Simulation summary

| compound | space group | case | lab value | functional | remark | calculated smallest direct gap [eV] |
|---|---|---|---|---|---|---|
| AgSbSeTe | P3m1, trigonal | (0001) plane strained biaxially by -2% | - | DFT (PBE) | doubtful | 0.533 |
| HfZr$_3$O$_8$ | Pmmm, orthorhombic | - | - | hybrid DFT (HSE06) | - | 5.018 |
| Pb$_2$HfTiO$_6$ | Pmm2, orthorhombic | (001) plane strained biaxially by +1.6% | - | r2SCANh | doubtful: the k-points may have missed a band edge, or a crossing of bands | 3.504 |
| trigonal tellurium | P3$_1$21, trigonal | (0001) plane strained biaxially by +1% | unstrained Te (hexagonal, P3121): band gap 0.33 eV | DFT (r2SCAN) | - | 0.631 |
| Ga$_5$AlAs$_6$ | Cm, monoclinic | - | - | DFT (PBE) | - | 0.352 |
| YGa$_2$AlO$_6$ | Cm, monoclinic | at the lattice parameters of InGa$_2$AlO$_6$ | - | hybrid DFT (HSE06) | - | 5.070 |
| In2GaAl2Sb5 | Cm | -1.5% biaxial strain in the (001) plane | - | DFT (r2SCAN) | - | 0.815 |
| CsBaI$_3$ | Pnma, orthorhombic | -1.5% [001] uniaxial strain | - | DFT (PBEsol) | - | 3.603 |
| CsInO$_2$ | P6$_3$/mmc, hexagonal | at 4 GPa | - | GW (G0W0 from PBE) | - | 3.587 |
| fluorite cadmium fluoride | - | - | smallest direct gap 8.7 eV | PBE0@PBE | - | 6.470 |
| SnSiO4 | P2 | -1% biaxial strain in the (001) plane | - | DFT (PBE) | - | 2.655 |
| Rb12IClBr10 | C2/m | at 4.5 GPa | - | HSE06@PBE | - | 5.433 |
| W$_3$MoSe$_8$ | P$\bar{6}$m2, hexagonal | - | - | DFT (PBEsol) | - | 1.236 |
| PtSSe | - | ultrathin sheet | - | rev-vdW-DF2 | - | 1.613 |
| Zn$_5$S$_4$Se | I$\bar{4}$m2, tetragonal | (001) plane strained biaxially by +1.2% | - | optB88-vdW | - | 1.802 |
| Mo2S3Se | - | sheet | - | PBE0@PBE | - | 2.886 |
| Pb$_2$SeTe | R$\bar{3}$m, rhombohedral | (0001) plane strained biaxially by +1% | unstrained PbSe0.5Te0.5 (alloy, Fm-3m): band gap 0.3 eV (300 K, optical gap) | PBEsol0 | - | 1.546 |
| 4H-silicon carbide | P6$_3$mc, hexagonal | (0001) plane strained biaxially by +3% | unstrained SiC (3C, F-43m): smallest direct gap 6.0 eV (298 K) | DFT (PBE) | - | 3.205 |
| Ga$_2$AlPAs$_2$ | P3m1, trigonal | -2.4% [0001] uniaxial strain | - | GW (G0W0 from LDA) | - | 1.120 |
| SnCdSSe | - | ultrathin sheet, strained -0.8% along both in-plane axes | - | DFT-LDA | - | 0.528 |
| Ga5AlN6 | P3m1 | - | - | HSE06@PBE | - | 3.473 |
| Ba2ZrPbO6 | Fm-3m | -2% biaxial strain in the (001) plane | - | HSE06@PBE | - | 4.002 |
| CaAl$_2$ZrO$_6$ | P4/mmm, tetragonal | at the lattice parameters of SrAl$_2$ZrO$_6$ | - | GW (G0W0 from PBE) | - | 3.914 |
| InGa$_4$AlN$_6$ | Cm, monoclinic | - | - | DFT (r2SCAN) | - | 2.072 |